| Crystal | Symmetry | Case | expt. | Theory | Remark | Maximum zone-center phonon frequency (no LO-TO splitting) [1/cm] |
|---|---|---|---|---|---|---|
| hafnium silicate | Cmmm, no. 65 | at 1.5 gigapascals | HfSiO4 (I41/amd) at ambient pressure: highest zone-centre phonon 1018 cm⁻¹ (Raman spectroscopy) | DFT-PBEsol | without LO-TO splitting | 860 |
| 1T-HfSe2 | P-3m1 | - | - | vdW-DF2 | without LO-TO splitting | 194 |